Computed values

rhombohedral KNbO3 (R3m), -0.75% uniaxial strain along [1-100] / DFT-PBEsol / V/N: 13 Å^3/atom [observed: unstrained KNbO3 (P4mm): volume 12.98 Å³/atom (diffraction)]